Crystal & Symmetry & System & Method & Remark & Result & experiment \\
\hline
niobium vanadium carbide NbV$_5$C$_3$ & P31m & - & HSE06 & - & density of states within about 0.2 eV of the Fermi level 0.306 states/eV per atom & - \\
Sc-Hg-In compound ScHgIn$_2$ & P4/mmm & - & PBEsol & - & formation energy -0.41 eV per atom & - \\
SnSi3Sb4S4 & P1 & - & PET-OMat-S+D3(BJ) (machine-learned potential) & - & shear modulus (Hill average) 12.71 GPa; Young's modulus (Hill average) 31.88 GPa; Poisson's ratio (Hill average) 0.254 & - \\
Ga5N2PAs2 & R3m & - & r2SCAN & - & volume 17.5 Å³ per atom & - \\
rubidium silver gold hydride Rb$_2$AgAuH$_6$ & I4/mmm & - & WC & - & bulk modulus 16 GPa & - \\
In2PbCl2Br2 & C2/m & -1.2% biaxial strain in the (001) plane & LDA & - & mean electron effective mass 0.60 electron masses & - \\
titanium selenide Ti$_5$Se$_4$ & I4/m & - & SevenNet-l3i5 (machine-learned potential) & - & volume 18.5 Å³ per atom & - \\
barium manganese oxide Ba$_3$Mn$_2$O$_5$ & Immm & - & r2SCAN & - & net magnetic moment 0.70 μB per atom & - \\
cadmium strontium rhodium oxide CdSr$_2$RhO$_5$ & Immm & (001)-plane biaxial strain: -1.5% & HSE06 & doubtful: the k-mesh, or the interpolation on it, may be too coarse & density of states within about 0.2 eV of the Fermi level 0.085 states/eV per atom & - \\
tetragonal Zn$_{2}$PbSrCl$_{8}$ & I-4, No. 82 & - & HSE06+BSE & - & binding energy of the lowest direct exciton 0.735 eV; energy of the lowest bright exciton 4.756 eV; onset of strong absorption (10 per μm) 4.571 eV; reflectance at 589 nm 12.35 %; refractive index at 589 nm 2.083 & - \\
C$_6$H$_8$N$_{10}$O$_{10}$ & P-1 & (001)-plane biaxial strain: -0.5% & HSE06+D3 & - & volume 10.1 Å³ per atom & unstrained C6H8N10O10 (P-1): volume 10.11 Å³/atom (173 K, diffraction) \\
Sr$_2$Ni$_2$CP$_2$ & C2/m & - & PBEsol & - & volume 17.3 Å³ per atom & - \\
Co-Pt-Ni compound Co$_2$Pt$_5$Ni$_3$ & C2/m & - & optB88-vdW & doubtful: it includes the strain energy of another functional's geometry & formation energy -0.06 eV per atom & - \\
Co-Ni-Ag-Al compound Co$_2$NiAgAl$_4$ & Pmm2 & at the lattice parameters of Co$_2$NiCuAl$_4$ & OFR2 & - & density of states within about 0.2 eV of the Fermi level 0.422 states/eV per atom & - \\
PtAu2AgIn2 & R3m & - & MS-B86bl & - & density of states within about 0.2 eV of the Fermi level 0.387 states/eV per atom & - \\
potassium thallium calcium bromide KTlCa$_2$Br$_6$ & R3 & - & PBEsol & - & formation energy -1.87 eV per atom & - \\
GaNF & C2/m & - & HSE06 & - & calculated smallest direct gap 4.091 eV & - \\
CsSrCaO$_6$Cl & R3 & - & r2SCAN-L & doubtful & hole mass (harmonic mean over directions) 5.081 m_e & - \\
SnSi$_2$O$_6$ & C222 & - & r2SCAN & - & volume 16.2 Å³ per atom & - \\
PbCd4S3Se2 & Imm2 & - & r2SCAN & - & formation energy -0.71 eV per atom & - \\
magnesium silver tin selenide MgAg$_2$SnSe$_4$ & I-42m & (110)-plane biaxial strain: -1.5% & PET-OMAD-S (machine-learned potential) & - & energy relative to the unstrained cell 2.482 meV/atom; mean in-plane stress, positive in tension -1.026 GPa & - \\
Na2Co2TeO6 & C2/m & - & r2SCAN+SOC & - & largest spin moment on one atom 2.647 μB; largest orbital moment on one atom, in size 0.084 μB & ordered moment 1.83 μB (for Co, 1.6 K, neutron powder diffraction) \\
palmierite-type Ba$_3$Nb$_2$O$_8$ & - & - & HSE06 & doubtful & hole mass (harmonic mean over directions) 2.169 m_e & - \\
mu-Nb$_6$Fe$_7$ & - & - & r2SCAN & - & calculated band gap 0.00 eV & - \\